gadolinium tantalate (No. 13) (+2% biaxial strain parallel to (001)) was studied in r2SCAN meta-GGA, where its volume per atom equals 13 Å^3/atom. Experimentally, unstrained GdTaO4 (P2/c) has a volume of 12.61 Å³/atom (diffraction).
Sn$_2$PbSi (No. 187) ([0001] axis strained uniaxially by -3%) was studied in r2SCAN meta-GGA, where its ⟨ε$_⊥$⟩ equals 0.719 %.
lithium gallium selenide (No. 156) was studied in r2SCAN meta-GGA, where its ΔH$_f$ equals -0.9 eV atom⁻¹.
Ca$_2$ScAgO$_4$ (No. 123) was studied in HSE06 hybrid DFT, where its ΔH$_f$ equals -2.5 eV atom⁻¹.
Within optB88-vdW, Mg$_2$YAu$_2$ (No. 139) is found to have a DOS within ~0.2 eV of E$_F$ of 0.538 states/eV per atom.
B6AsP3Sb2 (P1) was studied in optB86b-vdW (remark: doubtful: it includes the strain energy of another functional's geometry), where its E$_{mix}$ (ref. B$_3$As$_2$Sb and B$_3$P$_2$Sb, both Imm2) equals 3.189 meV/atom.
Within rVV10, GeSbS$_3$ (No. 148) (remark: without LO-TO splitting) is found to have a highest phonon wavenumber at q = 0 (without LO–TO splitting) of 355 cm⁻¹.
Within r2SCAN meta-GGA, NiSiO3 (R-3) (-2.25% uniaxial strain along [0001], other dimensions held) (remark: without LO-TO splitting) is found to have a highest phonon wavenumber at q = 0 (without LO–TO splitting) of 813 cm⁻¹.